First-principles data

HSE gives Al2Bi2Se5 (space group P-3m1) (remark: doubtful: it includes the strain energy of another functional's geometry) a heat of formation of -0.48 eV atom⁻¹.
r²SCAN gives TaNb$_2$As$_3$ (space group Immm, #71) (external pressure of 3 GPa) a mean atomic volume of 17.9 Å³ per atom.
RPA@r2SCAN gives TaSiP (space group P4/nmm, #129) a heat of formation of -0.64 eV atom⁻¹.
r²SCAN gives Hg2SeTe (space group P3m1) a calculated VBM–CBM gap of 0.00 eV.
OFR2 predicts that orthorhombic Ti$_3$Sn (external pressure of 12 GPa) has a N(E) within ~0.2 eV of E$_F$ of 0.834 states/eV per atom.
HSE06+D3 gives MoClI$_3$ (space group P6$_3$mc, #186) (lattice parameters set to HfClI$_3$ values) a net magnetic moment μ of 0.40 μB/atom.
PET-OMat-S+D3(BJ) (machine-learned potential) predicts that C$_{34}$H$_{30}$N$_4$S$_2$ (space group P$\bar{1}$, #2) (external pressure of 4 GPa) has a mean atomic volume of 8.0 Å³ per atom. Measurements on C34H30N4S2 (P-1) at ambient pressure find a volume of 10.35 Å³/atom (293 K, diffraction).
r2SCAN+rVV10 predicts that Sc4SeS2 (space group R-3m) has a crystallographic density D$_x$ of 3.906 g cm⁻³, a mean nearest-neighbor separation of 2.579 angstrom, an a-axis lattice constant of 3.653 angstrom, a unit-cell edge length c of 35.64 angstrom and an average Sc-site bond length (first coordination sphere) of 2.618 angstrom.
r²SCAN gives Pd$_{10}$CdGaAs$_2$ (space group Pmmm, #47) ((100) biaxial strain, ε = +0.5%) a d$_{max}$ from Cd to its first coordination shell of 2.894 angstrom and a lattice strain perpendicular to the (100) planes of -0.606 %.
rev-vdW-DF2 predicts that chromium(IV) oxide (space group R3m, #160) (lattice parameters set to MoO$_2$ values) (remark: doubtful: the result may have an error that comes from the set-up or the analysis) has a K$_0$ of 37 GPa. Measurements on CrO2 (P42/mnm) find a bulk modulus of 235 GPa (powder, high-pressure X-ray diffraction).
GGA-PBEsol gives Sc2O3 (space group R3m) a total-energy difference E − E_C2/m of 63.93 meV atom⁻¹.
GGA-PBEsol gives Ni2AgCu2Al5 (space group C2/m) (-1.2% biaxial strain in the (010) plane) a N(E) within ~0.2 eV of E$_F$ of 0.275 states/eV per atom and an average in-plane normal stress (+ tensile, − compressive) of -3.185 GPa.
SevenNet-0 (machine-learned potential) gives Li$_2$Y$_2$SiS$_6$ (space group Cc, #9) a heat of formation of -1.46 eV atom⁻¹.
GGA-PBEsol predicts that BaLaMn$_2$S$_5$ (space group P4/mmm, #123) ((001) biaxial strain, ε = +1.5%) has an average in-plane normal stress (+ tensile, − compressive) of 2.344 GPa.
HSE gives Mg$_2$Be$_4$Se$_3$Te$_3$ (space group P3m1, #156) a calculated VBM–CBM gap of 1.95 eV.
MACE-MPA-0 (machine-learned potential) gives ordered Mg$_{0.25}$Hg$_{0.75}$S (space group R3m, #160) (uniaxially strained by -1% along [1$\bar{1}$00]) a mean atomic volume of 26.1 Å³ per atom.